First-principles data

When YGaN$_2$ (space group P$\bar{4}$m2, tetragonal) (-0.75% uniaxial strain along [001]) is calculated with PET-OMAD-S (machine-learned potential), the average volume per atom is 14.4 Å3/atom.
When α-beryllium oxide (+1% uniaxial strain along [11-20]) is calculated with DFT-PBEsol (remark: without LO-TO splitting), the top zone-centre optical mode is 867 1/cm. As measured, unstrained BeO (bromellite, P63mc) has a highest zone-centre phonon of 1097 cm⁻¹ (Raman).
We ran AM05 on hexagonal lanthanum oxide and found that its average volume per atom is 16.2 Å3/atom. Experimentally, La2O3 (Ia-3) has a volume of 18.62 Å³/atom (diffraction).
We ran PW91 on Mg$_6$LaAg (space group Amm2, orthorhombic) (at 1.5 GPa) (remark: doubtful) and found that its density of states at the Fermi level is 0.393 states/eV per atom.
When RuCoAl$_2$ (space group P4/mmm, tetragonal) is calculated with vdW-DF-cx, the mean density of states in a window of roughly ±0.2 eV centred on E$_F$ is 0.600 states/eV per atom and the average Fermi velocity is 4.026 10⁵ m/s.
When rocksalt zirconium nitride (space group Fm$\bar{3}$m, cubic) is calculated with DFT (LDA), the elastic stiffness coefficient c$_{44}$ is 122.6 GPa, the Poisson's ratio ν$_H$ in the Hill approximation is 0.258, the polycrystalline longitudinal sound velocity is 8.173 km/s, the transverse elastic wave velocity in the polycrystal is 4.665 km/s and the elastic Debye temperature θ$_D$ is 681.3 K. When it is measured, the C44 is 138 GPa (rock salt), the Poisson's ratio is 0.25 and the Debye temperature is 515 K (B1, calorimetric, computed per mole of metal atoms only, low-temperature specific heat).
When Fe3Ni (space group P4/mmm) is calculated with DFT-r2SCAN, the net magnetization is 2.26 μB per atom.
When Ge$_2$ZrSnO$_6$ (space group R3m, rhombohedral) (-1% biaxial strain in the (10-10) plane) is calculated with DFT (LDA), the conduction-band effective mass is 0.68 m_e.
When MoSSe (space group P$\bar{6}$m2, hexagonal) (+1.5% biaxial strain in the (0001) plane) is calculated with SevenNet-0+D3(BJ) (machine-learned potential), the elastic strain energy is 6.105 meV atom⁻¹ and the mean in-plane stress σ$_∥$ (positive = tensile) is 3.458 GPa.
We ran GW (G₀W₀@PBE) on cubic barium titanate (space group Pm$\bar{3}$m, cubic) and found that its calculated direct gap E$_g$,dir is 3.203 eV. Experimentally, BaTiO3 (Pm-3m) has a band gap of 3.41 eV (thermal gap from high-temperature equilibrium conductivity (above 600 C), conductivity minimum vs PO2).
We ran DFT (LDA) on ZrSSe (space group P3m1, trigonal) and found that its modulus of rigidity (Hill average) is 27.87 GPa, its Hill Young's modulus E$_H$ is 67.79 GPa, its elastic stiffness coefficient c$_{11}$ is 131.1 GPa, its elastic stiffness coefficient c$_{12}$ is 26.87 GPa and its elastic stiffness coefficient c$_{13}$ is 9.23 GPa.
We ran DFT-PBEsol on InGa4P3As2 (space group R3m) (-2% biaxial strain in the (10-10) plane) and found that its conduction-band effective mass is 0.18 m_e.